{"compound": "LaNO2Ti", "space_group": "I2_12_12_1", "system": "ε_biax = +3% in the (001) plane", "method": "r2SCAN", "calculated Eg [eV]": 1.7}
{"compound": "BaTiSe3", "space_group": "P63/mmc", "system": "+2% uniaxial strain along [0001], other dimensions held", "method": "rMS-RPBEl", "calculated Eg [eV]": 0.0, "lab value": "unstrained BaTiSe3 (P63/mmc): band gap = 0.2 eV (polarised FTIR transmission)"}
{"compound": "ordered Mo0.25W0.75Te2", "space_group": "Imm2", "system": "+2% biaxial strain in (010), no Poisson relaxation", "method": "r²SCAN+rVV10", "remark": "doubtful", "harmonic mean of the directional hole effective masses [m_0]": 1.129}
{"compound": "Al4As3N", "space_group": "Amm2", "method": "r²SCAN+D4", "ΔEf [eV per atom]": -0.6}
{"compound": "Fe2Ni5Pt", "space_group": "Cmmm", "system": "ε_biax = +0.5% in the (001) plane", "method": "WC", "net magnetic moment μ [μ_B/atom]": 1.2}
{"compound": "CH3Br", "space_group": "Cmc2_1", "method": "HSE06+D3", "remark": "without LO-TO splitting", "highest-frequency Γ mode without LO–TO splitting [1/cm]": 3206}
{"compound": "ReTa2", "space_group": "I4/mmm", "system": "lattice fixed to that of Ta2Cr", "method": "PBEsol", "calculated Eg [eV]": 0.0}
{"compound": "GaMg4Sn5", "space_group": "P4/mmm", "system": "+3% [110] uniaxial strain", "method": "r2SCAN", "a [Å]": 3.358, "lattice constant c [Å]": 20.81, "mass density [g/cc]": 5.387, "mean nearest-neighbour distance [Å]": 3.111, "shortest Ga nearest-neighbour distance [Å]": 3.111, "first-shell Ga bond distance (max.) [Å]": 3.358}
{"compound": "Mg4O7Zn3", "space_group": "R-3m", "system": "R-3m site ordering, fraction of unlike pairs = 14%", "method": "PBEsol", "ΔEf [eV per atom]": -2.2}
{"compound": "Hf2TaVGe2", "space_group": "Immm", "method": "TPSS", "N(E) within ~0.2 eV of EF [states/eV per atom]": 0.451}
{"compound": "GeHfRu", "space_group": "Pnma", "system": "ε_biax = -0.5% in the (100) plane", "method": "SevenNet-l3i5 (machine-learned potential)", "strain energy Es [meV per atom]": 0.449, "mean in-plane normal stress in the tension-positive convention [GPa]": -0.847}
{"compound": "As3InTi4", "space_group": "P6_3/mmc", "system": "ε_biax = +3% in the (11-20) plane", "method": "HSE06", "N(E) within ~0.4 eV of EF [states/eV per atom]": 0.456}
{"compound": "CoCuTiZn", "space_group": "F-43m", "method": "PET-OMat-S (machine-learned potential)", "K0 [GPa]": 144}
{"compound": "GeO4Ti", "space_group": "Cm", "method": "GW (G0W0 from PBEsol)", "calculated Eg [eV]": 4.8}
{"compound": "AgAuBr6Rb8", "space_group": "Immm", "method": "HSE06", "calculated Eg [eV]": 2.8}
{"compound": "O5PW", "space_group": "C2/c", "method": "PBEsol", "mean atomic volume [Å³ per atom]": 13, "lab value": "O5PW (Pna21): volume = 13.67 Å³/atom (diffraction)"}
{"compound": "CaO6RuSr2", "space_group": "I4/m", "system": "ε_biax = -1.6% in the (001) plane", "method": "r2SCAN", "N(E) within ~0.2 eV of EF [states/eV per atom]": 0.259, "spin polarization near EF [%]": 99.98, "highest spin magnetic moment among all atomic sites [μB]": 1.187, "strain energy Es [meV per atom]": 4.468, "mean in-plane normal stress in the tension-positive convention [GPa]": -3.563}
{"compound": "BeCd6S7", "space_group": "R3m", "method": "HSE06", "ΔEf [eV per atom]": -0.7}
{"compound": "ordered Sn0.5Ge0.5Se", "space_group": "R-3m", "system": "+3% [11-20] uniaxial strain", "method": "PET-OMat-S (machine-learned potential)", "mean atomic volume [Å³ per atom]": 25}
{"compound": "Al2Fe3", "space_group": "Fdd2", "system": "ε_biax = -1.6% in the (010) plane", "method": "r2SCAN", "remark": "doubtful: the average over energy may be far from the value at the Fermi level itself, and can even change the other way", "N(E) within ~0.2 eV of EF [states/eV per atom]": 0.527}
{"compound": "langasite-type Ga5La3O14Sn", "system": "ε_biax = -2% in the (0001) plane", "method": "PBEsol", "strain energy Es [meV per atom]": 7.448, "mean in-plane normal stress in the tension-positive convention [GPa]": -4.406}
{"compound": "CaMg2Ru", "space_group": "Cmcm", "method": "r2SCAN", "mean atomic volume [Å³ per atom]": 22}
{"compound": "CH7F5N6O2S", "space_group": "P-1", "system": "at 1 GPa", "method": "rVV10", "remark": "without LO-TO splitting", "highest-frequency Γ mode without LO–TO splitting [1/cm]": 3560}
{"compound": "lead metaborate (PbB2O4)", "space_group": "Cccm", "method": "MACE-MPA-0 (machine-learned potential)", "K0 [GPa]": 104}
{"compound": "CaIn2", "space_group": "R-3m", "method": "r2SCAN", "N(E) within ~0.2 eV of EF [states/eV per atom]": 0.360, "mean Fermi speed [10⁵ m/s]": 8.182}
{"compound": "Ca6MoO12W", "space_group": "R-3", "system": "+1% [11-20] uniaxial strain", "method": "r²SCAN0", "calculated direct band gap [eV]": 5.155}
{"compound": "wolframite-type NiMoO4", "space_group": "P2/c", "method": "r2SCAN", "E_onset (α = 10 μm⁻¹) [eV]": 2.374, "reflectance at 589 nm [%]": 28.83, "refractive index n (λ = 589 nm)": 3.299, "589 nm extinction coefficient": 0.243, "refractive index n (λ = 193 nm)": 1.937, "193 nm extinction coefficient": 1.280}
{"compound": "AsLa2N", "space_group": "P4/mmm", "method": "MACE-MPA-0 (machine-learned potential)", "ΔEf [eV per atom]": -1.1}
{"compound": "La3O3Te", "space_group": "R-3", "method": "HSE06", "calculated Eg [eV]": 0.3}
{"compound": "AlO6RuSr2", "space_group": "Fm-3m", "system": "ε_biax = -1% in the (001) plane", "method": "BEEF-vdW", "remark": "not the ground state", "net magnetic moment μ [μ_B/atom]": 0.3}
{"compound": "Mn6CN2", "space_group": "P-31m", "method": "PET-OMat-S (machine-learned potential)", "Voigt–Reuss–Hill shear modulus [GPa]": 87.50, "Young's modulus (Voigt–Reuss–Hill average) [GPa]": 215.7, "C11 [GPa]": 223.8, "C12 [GPa]": 56.63, "C13 [GPa]": 100.8, "C33 [GPa]": 262.5}
{"compound": "Al6LuY2Zn6", "space_group": "Fmmm", "method": "HSE06", "N(E) within ~0.4 eV of EF [states/eV per atom]": 0.215, "Voigt–Reuss–Hill shear modulus [GPa]": 59.42, "Young's modulus (Voigt–Reuss–Hill average) [GPa]": 144.2, "νH": 0.213, "polycrystalline longitudinal sound velocity [km/s]": 5.458, "isotropic aggregate VS [km/s]": 3.295}